First-principles data

| Compound | Symmetry | System | Functional | Remark | Calculated band gap [eV] | expt. |
|---|---|---|---|---|---|---|
| Hg2MgS2Se | I-4m2 | - | hybrid DFT (HSE06) | - | 1.17 | - |
| L12 FePd3 | - | biaxially strained by -2.4% in the (001) plane | DFT-PBE | - | 0.00 | unstrained FePd3 (Pm-3m): band gap = 0 eV (a metal, no gap) |
| ScGe2SbS5 | - | sheet | PBEsol+SOC | - | 0.71 | - |
| GeSi5C6 | P3m1 | in the unit cell of SnSi5C6 | DFT-PBEsol | - | 1.68 | - |
| BP | F-43m | on the lattice of BAs | DFT-PBE | - | 1.46 | unstrained BP (F-43m): band gap = 2.0 eV (300 K) |
| monoclinic ZrO2 | - | +2.25% biaxial strain in (001), no Poisson relaxation | DFT (LDA) | - | 3.48 | unstrained ZrO2 (P21/c): band gap = 5.5 eV |
| W2Nb | I4/mmm | - | DFT-PBE | - | 0.00 | - |
| Bi2PbBa2 | Cmc21 | - | PBE0@PBE | doubtful: the step to a band edge, which was taken from another method's bands, may not hold here | 0.97 | - |
| CdO | P63mc | - | hybrid DFT (HSE06) | - | 1.02 | CdO (Fm-3m): optical gap = 2.1 eV (mostly optical values, may exceed electronic gap) |
| rutile GeO2 | P42/mnm | [001] axis strained uniaxially by -0.75% | GW (G₀W₀@PBEsol) | - | 3.77 | unstrained GeO2 (rutile, P42/mnm): band gap = 4.6 eV |
| CdMgSTe | R3m | - | PBE0@PBE | - | 2.13 | - |
| zinc-blende ZnS | F-43m | - | GW (G₀W₀@PBE) | - | 3.33 | band gap = 3.6 eV (β, 0 K) |
| Hf2ZrPb3O9 | Cm | - | HSEsol | - | 4.04 | - |
| Li2BC2 | I4/mmm | in the unit cell of Sc2BC2 | DFT-PBE | - | 0.00 | - |
| AlPt2 | I4/mmm | - | DFT-PBEsol | - | 0.00 | - |
| Pb3SiC2 | P3m1 | - | SCAN | - | 0.00 | - |
| B1 YN | - | +1.6% biaxial strain in (001), no Poisson relaxation | PBE0 | - | 1.82 | unstrained YN (Fm-3m): band gap = 1.5 eV |
| zinc-blende GaAs | - | - | r2SCAN+D3(BJ) | - | 1.08 | band gap = 1.42 eV (sphalerite, 298 K) |
| YSe | Fm-3m | on the lattice of YS | optB88-vdW | - | 0.00 | unstrained YSe (Fm-3m): band gap = 0 eV (a metal, no gap) |
| GaInCu2O4 | P-3m1 | [1-100] axis strained uniaxially by -1.2% | DFT-PBEsol | - | 0.46 | - |
| NbTaLi2O6 | R3 | biaxially strained by -0.75% in the (0001) plane | DFT-PBE | - | 4.10 | - |
| MgO | Fm-3m | - | PBE+U | - | 4.78 | band gap = 7.8 eV (rock-salt, approximate) |
| ZrS | P63/mmc | - | LAK | - | 0.00 | ZrS (NaCl type, Fm-3m): band gap = 0 eV (a metal, no gap) |
| SnGe2O6 | C2 | biaxially strained by +2% in the (010) plane | GW (G₀W₀@PBE) | - | 4.69 | - |